gallium scandium nitride (GaSc$_{5}$N$_{6}$) in P$\bar{6}$m2, no. 187 by GGA-PBEsol -> cell volume per atom 12.8 Å3/atom
rutile NiF2 in P42/mnm, +1% biaxial strain in the (001) plane by LDA (remark: doubtful) -> cell volume per atom 10.1 Å3/atom [experimental value: unstrained NiF2 (P42/mnm): volume 11.11 Å³/atom (diffraction)]
In2B5AlN8 in P3m1, -1% biaxial strain in the (0001) plane by GGA-PBE -> cell volume per atom 8.6 Å3/atom
Nb-Mo-Al compound Nb$_{3}$Mo$_{3}$Al$_{2}$ in Pmm2, no. 25 by r²SCAN -> cell volume per atom 16.2 Å3/atom
Li$_{4}$MgGeO$_{4}$ in C2/m, no. 12, pressure: 7.5 GPa by GGA-PBEsol -> cell volume per atom 8.6 Å3/atom
lanthanum palladium arsenide (LaPd$_{2}$As$_{2}$) in I4/mmm, no. 139 by GGA-PBE -> cell volume per atom 19.9 Å3/atom
CoTi2O4 in Fd-3m by MACE-MPA-0 (machine-learned potential) -> cell volume per atom 11.1 Å3/atom
barium yttrium manganese oxide (BaY$_{2}$MnO$_{5}$) in I4/mcm, no. 140 by PBE+U -> cell volume per atom 14.3 Å3/atom
TiGeO$_{4}$ in Pmmm, no. 47 by MACE-MPA-0 (machine-learned potential) -> cell volume per atom 10.2 Å3/atom
Ge$_{5}$Si$_{3}$ in P3m1, no. 156, ε_[1$\bar{1}$00] = +1.6%, uniaxial by SevenNet-0 (machine-learned potential) -> cell volume per atom 22.4 Å3/atom
Mg$_{2}$PI in P3m1, no. 156 by PBE+D3+SOC -> cell volume per atom 25.5 Å3/atom
La2PtPdBi2 in R3m by SevenNet-0 (machine-learned potential) -> cell volume per atom 28.3 Å3/atom
CsCl-type PdCu by GGA-PBE -> cell volume per atom 13.7 Å3/atom [experimental value: volume 13.34 Å³/atom (diffraction)]
SnCSi6 in R3m by GGA-PBE -> cell volume per atom 19.1 Å3/atom
potassium tantalum niobium oxide (K$_{2}$TaNbO$_{6}$) in P4mm, no. 99 by GGA-PBE -> cell volume per atom 13.2 Å3/atom
W2MoSi6 in C222, +1.5% biaxial strain in the (100) plane by GGA-PBEsol -> cell volume per atom 13.6 Å3/atom
anti-CdCl2-type cesium oxide, biaxially strained by -2.25% in the (0001) plane by RPBE (remark: doubtful: it relaxed to a cell whose proportions differ from the given one's by over 8%) -> cell volume per atom 45.4 Å3/atom [experimental value: unstrained Cs2O (R-3m): volume 33.10 Å³/atom (diffraction)]
Ba4MnNbO8 in Cmmm by PBE+U -> cell volume per atom 16.3 Å3/atom
LaSbSc$_{2}$O$_{6}$ in R32, no. 155, pressure: 16 GPa by r²SCAN -> cell volume per atom 12.0 Å3/atom
cesium barium antimonide (CsBaSb$_{4}$) in Pm, no. 6, biaxially strained by -1% in the (100) plane by PET-OMat-S (machine-learned potential) -> cell volume per atom 40.9 Å3/atom
KBr in Pm-3m by PET-MAD-S 1.6 (machine-learned potential) -> cell volume per atom 31.6 Å3/atom [experimental value: KBr (Fm-3m): volume 35.69 Å³/atom (diffraction)]
Au-Zn compound AuZn$_{2}$ in Fm$\bar{3}$m, no. 225 by GGA-PBEsol -> cell volume per atom 17.9 Å3/atom
GeSi$_{5}$N$_{8}$ in Pm, no. 6, ε_[001] = -1.5%, uniaxial by PET-MAD-S 1.6 (machine-learned potential) -> cell volume per atom 10.6 Å3/atom
gallium scandium oxide (GaScO$_{3}$) in I4/mcm, no. 140 by r²SCAN -> cell volume per atom 11.8 Å3/atom